DFT results

Pd5Al6 (C2/m) | DFT (r2SCAN) | lattice constant a 7.442 Å | b-axis lattice constant 12.67 Å | c lattice constant 4.245 Å | mass per unit volume 7.009 g/cm³ | mean distance to the closest neighbouring atom 2.585 Å | angle between the a and c axes of the conventional cell 124.8 deg
Ga3NPAs (Cm) | r2SCAN+D3(BJ) | density of states within about 0.4 eV of the Fermi energy 0.021 states/eV per atom
In3AlN3As (Pm), neutral In-on-Al antisite, 32-atom cell, from the pure elements | DFT-PBEsol | formation energy E_f 2.1 eV
Sc3InN4 (Pm-3m), carbon on the nitrogen site (next to 6 Sc), 3.12% C | DFT-PBEsol (remark: doubtful) | net spin magnetic moment per cell 0.284 Bohr magnetons | largest atomic spin magnetic moment 0.009 Bohr magnetons
Ag3Zn3Al (P63/m) | hybrid DFT (HSE06) | theoretical Eg 0.0 eV
Mg4In3Ga (P4/mmm), (110) slab, 4.5 Å film | DFT (r2SCAN) | γ_surf 0.7 J/m²
ScPd4Ga2Al (R-3m), (10-10) surface, 3.8 Å film | rev-vdW-DF2 (remark: doubtful: it includes the strain energy of another functional's geometry) | γ_surf 1.5 J/m²
Ag5Cu3 (I4mm) | EAM (force field) | elastic modulus C44 57.21 GPa | Poisson's ratio (Voigt–Reuss–Hill average) 0.357 | polycrystalline longitudinal sound velocity 4.274 km/s | transverse sound velocity vt of the polycrystalline aggregate 2.014 km/s | elastic Debye temperature θD 272.9 K
PdAsS (P213) | MACE-MPA-0 (machine-learned potential) | mean atomic volume 18 A^3/atom [lab value: volume = 17.56 Å³/atom (diffraction)]
AuAg6Zn2, (110) film, about 11 Å thick (on the ordered crystal's own axes) | DFT-PBEsol | density of states within about 0.2 eV of the Fermi energy 0.233 states/eV per atom
BaCuAs (I41md), (110) slab, 7.8 Å film | DFT (r2SCAN) | γ_surf 0.6 J/m²
Mg3RhAl3Si2 (P31m), neutral magnesium-on-aluminum antisite defect, 54-atom cell, from the pure elements | hybrid DFT (HSE06) (remark: doubtful: it includes the strain energy of another functional's geometry) | formation energy E_f 0.6 eV
thortveitite (Sc2Si2O7) (C2/m) | hybrid DFT (HSE06) | theoretical largest Eg near the Fermi energy 6.371 eV | theoretical HOMO-LUMO gap 6.371 eV
NbRhCo4 (F-43m), Cu substituting for Co, 1 in 16 | DFT (LDA) | density of states within about 0.4 eV of the Fermi energy 1.436 states/eV per atom | degree of spin polarisation around EF -45.49 % | net spin magnetic moment per cell 19.17 Bohr magnetons | largest atomic spin magnetic moment 1.248 Bohr magnetons
La5Ag4Sn (P4/mmm) | HISS | density of states within about 0.2 eV of the Fermi energy 0.722 states/eV per atom
LaGa3 (C2/m), (001) slab, 13.9 Å film | hybrid DFT (HSE06) | E_vac − EF 3.9 eV
Ga6Al2N5As3 (P1), neutral gallium-on-arsenic antisite defect (site 2 of 3), 32-atom cell, from the pure elements | PET-OMat-S (machine-learned potential) | formation energy E_f 1.2 eV
Ge7Si (P1) | DFT (r2SCAN) | lattice constant a 3.988 Å | b-axis lattice constant 6.905 Å | c lattice constant 6.907 Å
TaV2Co5 (I4/mmm), (100) surface, 3.6 Å film | DFT (r2SCAN) (remark: doubtful: it includes the strain energy of another functional's geometry) | γ_surf 2.9 J/m²
SbNS (P21/c) | rev-vdW-DF2 | hole conductivity effective mass (directional harmonic mean) 0.387 m0
fergusonite dysprosium niobate | DFT-PBEsol | net magnetization 0.8 μB per atom
Cd3Zn2TeSe4 (Cm) | Stillinger-Weber (force field) | transverse sound velocity vt of the polycrystalline aggregate 2.192 km/s | elastic Debye temperature θD 243.8 K
Bi3Sb3Se2Te7 (Cm) | GW (G0W0@r2SCAN) | theoretical largest Eg near the Fermi energy 0.688 eV | theoretical HOMO-LUMO gap 0.688 eV
La3Au2Ag3 (P-62m) | DFT-PBEsol | density of states within about 0.2 eV of the Fermi energy 0.770 states/eV per atom | Voigt–Reuss–Hill shear modulus 24.28 GPa | Young's modulus E in the Hill approximation 65.60 GPa | elastic modulus C11 102.8 GPa | elastic modulus C12 51.81 GPa | elastic modulus C13 63.20 GPa